Compound, Space group, Case, lab value, Functional, Remark, Highest Γ-point phonon frequency [1/cm]
SrInS₂Cl, C2/m, on the lattice of SrBiS2Cl, -, PBEsol, without LO-TO splitting, 284
NiPdIn₄, P4/mmm, -, -, PBEsol, without LO-TO splitting, 187
LaFeSi₃, I4mm, -, -, HSE12s, without LO-TO splitting, 392
KGaGeSeS₃, P1, -, -, HSE06, without LO-TO splitting, 393
Zn₅MgS₆, C2/m, -, -, PBEsol, without LO-TO splitting, 300
CdZn2Te3, C2221, -, -, Stillinger-Weber (force field), without LO-TO splitting, 270
GaAl₂P₃, Imm2, -1% uniaxial strain along [100], -, PBEsol, without LO-TO splitting, 442
RbBiTe₂, R-3m, -, -, PET-OMat-S (machine-learned potential), without LO-TO splitting, 123
VGaF6, R-3, +0.75% biaxial strain in the (0001) plane, -, SevenNet-l3i5 (machine-learned potential), without LO-TO splitting, 640
LaNiGe₂Sn, I4mm, -, -, PET-OMat-S (machine-learned potential), without LO-TO splitting, 226
1T-SnSe₂, -, +3% uniaxial strain along [11-20], -, rVV10, without LO-TO splitting, 214
K₂LiInBr₂Cl₄, P1, -, -, MACE-MPA-0 (machine-learned potential), without LO-TO splitting, 268
Li₂O, P4₂/mnm, -2.4% biaxial strain in the (110) plane, "unstrained Li2O (antifluorite, Fm-3m): highest zone-centre phonon 520 cm⁻¹ (powder, Raman spectroscopy)", PBEsol, without LO-TO splitting, 743
Mn, R-3m, -, -, r2SCAN, without LO-TO splitting, 287
CaAuPdGe₂, I-4m2, -, -, HSE06, without LO-TO splitting, 235
KHBrI, Pm, -, -, PET-MAD-S 1.6 (machine-learned potential), without LO-TO splitting, 1747
FeAl, Imma, -, -, PBEsol, without LO-TO splitting, 385
beta-TaNO, P21/c, -, "highest zone-centre phonon 835 cm⁻¹ (powder, Raman at ambient conditions)", r2SCAN, without LO-TO splitting, 845
spinel ZnGa₂O₄, Fd-3m, -1.5% uniaxial strain along [111], unstrained ZnGa2O4 (Fd-3m): highest zone-centre phonon 714 cm⁻¹ (Raman), PBEsol, without LO-TO splitting, 689
CrB-type YSi, -, +1.5% biaxial strain in the (100) plane, -, r2SCAN, without LO-TO splitting, 315
Ti₃S, R-3c, -, -, PBEsol, without LO-TO splitting, 512
rock-salt TiC, Fm-3m, "+1.5% uniaxial strain along [001], other dimensions held", -, PBEsol, without LO-TO splitting, 537
MgHg₂ZnSe₄, P-42m, -, -, PBEsol, without LO-TO splitting, 280
MgHfAs₂, R-3m, -, -, r2SCAN, without LO-TO splitting, 226